When MnP-type IrSi [Pnma, #62] is calculated with BEEF-vdW, the magnetic moment is 0.00 Bohr magnetons per atom. We ran optB86b-vdW on cubic O$_{3}$Y$_{2}$ [Ia$\bar{3}$, #206] and found that its average volume per atom is 14.9 Å^3/atom. Experiment gives it a volume of 15.07 Å³/atom (298 K, diffraction). When cubic GeMg$_{2}$ is calculated with rev-vdW-DF2, the elastic modulus C$_{33}$ is 111 GPa, the elastic modulus C$_{44}$ is 43.4 GPa and the elastic modulus C$_{66}$ is 43.4 GPa. When it is measured, the C44 is 47 GPa (single crystal, 298 K, adiabatic). When Au is calculated with SCAN, the sound velocity, longitudinal is 3.13 km/s, the transverse speed of sound is 0.890 km/s and the Debye temperature θ$_{D}$ is 116 K. In the lab, it shows a longitudinal speed of sound of 3.25 km/s, a transverse speed of sound of 1.19 km/s (polycrystal) and a Debye temperature of 165 K (fcc, 0 K, calorimetric). When AlB2-type B$_{2}$Hf is calculated with vdW-DF-cx, the average volume per atom is 9.8 Å^3/atom. When it is measured, the volume is 9.90 Å³/atom (diffraction). We ran SCAN on Bi$_{2}$O$_{2}$Se [I4/mmm, #139] and found that its calculated lowest direct bandgap is 1.68 eV. When K2Ce(PO4)2 [I41/amd] is calculated with revPBE+D3, the a-axis length is 6.895 Å and the unit-cell edge length c is 17.793 Å. In the lab, it shows a = 7.032, c = 16.68 Å (diffraction). When AlO$_{8}$Te$_{2}$V [P2$_{1}$/c, #14] (at the r2SCAN+rVV10 geometry) is calculated with DD-r2SCANH with spin-orbit coupling, the calculated lowest direct bandgap is 4.70 eV. In the lab, it shows a band gap of 2.9 eV (UV-vis diffuse reflectance). When rhombohedral Bi [R-3m] is calculated with AM05, the a-axis length is 4.538 Å and the unit-cell edge length c is 11.681 Å. In the lab, Bi (R-3m) shows a = 4.546, c = 11.862 Å (α, 298 K, hexagonal cell, average of several determinations). When zinc-blende SZn [F$\bar{4}$3m, #216] is calculated with r2SCAN0, the compression modulus is 81 GPa. When it is measured, the bulk modulus is 77.1 GPa (cubic). When Sr2PbO4-type Cd$_{2}$O$_{4}$Sn is calculated with r2SCANh, the calculated band gap is 1.97 eV. When brannerite-type MgO$_{6}$V$_{2}$ [C2/m, #12] is calculated with MS2, the E$_{form}$ is -2.52 eV atom⁻¹. As measured, MgO6V2 (C2/m) has a formation enthalpy of -2202 kJ/mol, or -2.536 eV/atom (298 K).